Simulation summary

Task: estimate the GGA-PBEsol result for MgZr2ScN (P4/mmm, no. 123).
Answer: B0 122 GPa

Task: estimate the PET-OMAD-S (machine-learned potential) result for ZnHg3SeTe3 (Pmm2, no. 25).
Answer: B0 44 GPa

Task: estimate the HSE12+SOC result for AlTiSr2O6 (Fm-3m, no. 225) (same cell size and shape as Sr2ZrAlO6).
Answer: theoretical bandgap 0.00 eV

Q: What does GGA-PBEsol give for Cd3Sc3As3SeS2 (Cm) (remark: doubtful: it relaxed to a cell whose proportions differ from the given one's by over 8%)?
A: The one-third of the trace of the high-frequency dielectric tensor is 7.864 and the directionally averaged long-wavelength refractive index is 2.804.

Q: What does r2SCAN+D3(BJ)-ATM give for AgKO (P4/nmm, no. 129)?
A: The mean atomic volume is 16.8 Å³/atom.
In the lab, AgKO (I-4m2) shows a volume of 22.34 Å³/atom (diffraction).

Task: estimate the MN15 result for HfGa2MgO6 (R3, no. 146).
Answer: mean atomic volume 10.4 Å³/atom

Task: estimate the GGA-PBEsol result for AuLaSb2 (P4/nmm, no. 129).
Answer: near-Fermi-level density of states (DOS, window half-width ≈ 0.2 eV) 0.305 states/eV per atom

Task: estimate the EAM (force field) result for Cu2Pd (C2/m, no. 12) (at p = 2 GPa) (remark: without LO-TO splitting).
Answer: maximum zone-center phonon frequency (no LO-TO splitting) 254 cm-1

Task: estimate the LDA+SOC result for rock-salt HfC ((111) biaxial strain, ε = +1%).
Answer: theoretical bandgap 0.00 eV

Q: What does mBJ give for Al2RbCsS4 (C2, no. 5) (under uniaxial strain of -3% in the [010] direction, other dimensions fixed)?
A: The theoretical lowest direct band-gap energy E_dir is 5.237 eV.

Task: estimate the MACE-MPA-0 (machine-learned potential) result for AgIr2Sc3 (Cmmm, no. 65).
Answer: B0 123 GPa

Task: estimate the GGA-PBEsol result for Ga2BaSb (P4mm, no. 99).
Answer: ρ × λ (directional average) 32.06 10⁻¹⁶ Ω m², ρ0λ within the basal plane 22.83 10⁻¹⁶ Ω m², out-of-plane (c-axis) ρλ product 167.5 10⁻¹⁶ Ω m², VRH Poisson's ratio 0.262, longitudinal sound velocity vl (polycrystalline) 3.322 km/s and polycrystalline transverse sound velocity 1.887 km/s

Q: What does r2SCAN+D3(BJ) give for SnCdNa2S4 (I-4, no. 82)?
A: The one-third of the trace of the high-frequency dielectric tensor is 4.150, the directionally averaged long-wavelength refractive index is 2.037 and the refractive index difference ne − no is 0.033.

Task: estimate the r²SCAN result for Pb2AcNaSe4 (I4/mmm, no. 139).
Answer: mean atomic volume 29.8 Å³/atom

Task: estimate the PET-OMat-S (machine-learned potential) result for AgTaGe2 (P4/nmm, no. 129).
Answer: formation enthalpy -0.02 eV/atom

Task: estimate the GGA-PBEsol result for Al2InFe (I4/mmm, no. 139).
Answer: mean atomic volume 15.0 Å³/atom